In experiments on HfSe2 (1T octahedral layered, P-3m1), the band gap is 1.13 eV. With DD-RSH-CAM, we obtain for HfSe₂ (space group P2₁/c) a calculated E_gap of 1.20 eV.
Calculations on Ni₂CuAg₅ (space group P2/m) with DFT-PBEsol yield a DOS within ~0.4 eV of E_F of 0.687 states/eV per atom, a shear modulus (VRH average) of 47.25 GPa, a Young's modulus (Voigt–Reuss–Hill average) of 127.7 GPa, a highest Γ-point phonon frequency of the simulation cell of 248.8 1/cm, a largest on-site spin moment of 0.244 Bohr magnetons and a ΔE_mix vs. R3̄m NiCu₃ and R3̄m NiAg₃ of 52.48 meV per atom.
With DFT-HSE06, we obtain for CsRb₂NbSe₃Te (space group Cm) a calculated E_g^dir of 2.626 eV.
Calculations on Li₂MnSnSe₄ (space group I4̄) with DFT-r2SCAN yield a directional harmonic mean hole mass ⟨1/m_h*⟩⁻¹ of 0.846 mₑ and a largest on-site spin moment of 4.414 Bohr magnetons.
Calculations on AgCuAl2Te4 (space group I-4) (+1% biaxial strain in the (100) plane) with r2SCAN+rVV10+SOC yield a V/N of 28.8 Å^3/atom.
With r2SCAN+rVV10, we obtain for Mg₂Hg₄TeSSe₄ (space group C2/m) a DOS within ~0.4 eV of E_F of 0.290 states/eV per atom.
Calculations on BaHSI (space group P6₃mc) with DFT-HSE06 yield a calculated E_gap of 4.94 eV.
Calculations on RuRh₂ (space group P3̄m1) with DFT-PBEsol yield a V/N of 13.5 Å^3/atom.
With DFT-r2SCAN, we obtain for LiNbO3-type ZnSnO3 (space group R3c) (+4.5% uniaxial strain along [1-100], other dimensions held) a wavenumber of the lowest-lying optical phonon at the Brillouin zone centre (negative if imaginary) of 93.97 1/cm, a mean clamped-ion dielectric constant of 4.539 and a long-wavelength index of refraction (isotropic average) of 2.131.
Measurements on VPt (P4/mmm) find a volume of 14.08 Å³/atom (diffraction). With DFT-HSE06, we obtain for VPt (space group P4/mmm) a V/N of 13.8 Å^3/atom.
Calculations on InAl₄SbAs₄ (space group Imm2) (+0.5% biaxial strain in the (001) plane) with DFT-PBEsol yield a calculated E_gap of 0.85 eV.
With DFT-PBEsol, we obtain for YCuOS (space group P4/nmm) a long-wavelength index of refraction (isotropic average) of 2.731.
Calculations on Ba₂Nb₂O₇ (space group C2/m) (at 8 GPa) with AM05 yield a V/N of 14.9 Å^3/atom.
Calculations on NaCl-type MgSe (-1.5% uniaxial strain along [111]) with SCAN+rVV10 yield a V/N of 20.0 Å^3/atom.
With DFT-r2SCAN, we obtain for Ru2PtNi (space group Cmmm) (+1.6% biaxial strain in the (100) plane) a dimensionless electron–phonon coupling λ_el-ph of 0.728 and an electron mean free path at 300 K of 3.027 nm.
Calculations on NiCuSb₂ (space group P3̄m1) (+2% biaxial strain in the (11-20) plane, other dimensions held) with DFT-r2SCAN (remark: without LO-TO splitting) yield a top zone-centre optical mode of 201 1/cm.